Simulation summary

formula  space group  observed  theory  mean atomic volume at T = 300 K (r²SCAN, lattice vibrations included) [A^3/atom]
Ti2SiN  #194  -  r²SCAN, at 300 K with vibrations  12.37
BiZrCa  #129  -  r²SCAN+rVV10, at 300 K with vibrations  27.84
quadruple perovskite CCTO  -  volume = 10.01 Å³/atom (diffraction)  r²SCAN, at 300 K with vibrations  10.22
Zr3YN4  #12  -  r²SCAN, at 300 K with vibrations  12.70
Cu2CdSiSe4  Pmn21  -  r²SCAN+rVV10, at 300 K with vibrations  22.31
ZrGeO4  I41/a  volume = 10.41 Å³/atom (diffraction)  r²SCAN, at 300 K with vibrations  10.57
Ag2CdGeS4  Pmn21  -  r²SCAN, at 300 K with vibrations  23.18
PbCs4Cl6  #167  -  r²SCAN+rVV10, at 300 K with vibrations  38.18
ZrMgN2  #141  -  r²SCAN, at 300 K with vibrations  11.58
V2TiC2  #166  -  r²SCAN, at 300 K with vibrations  10.66
Cu2ScO4  C2/c  -  r²SCAN, at 300 K with vibrations  9.98
Ca2BaO3  #164  -  r²SCAN, at 300 K with vibrations  16.30
inverse perovskite InLa3O  -  -  r²SCAN+rVV10, at 300 K with vibrations  26.21
InHo  #221  volume = 26.88 Å³/atom (diffraction)  r²SCAN, at 300 K with vibrations  26.11
Sn3GeTe4  R3m  -  r²SCAN+rVV10, at 300 K with vibrations  31.61
ZnBe2Te3  Cc  -  r²SCAN, at 300 K with vibrations  24.77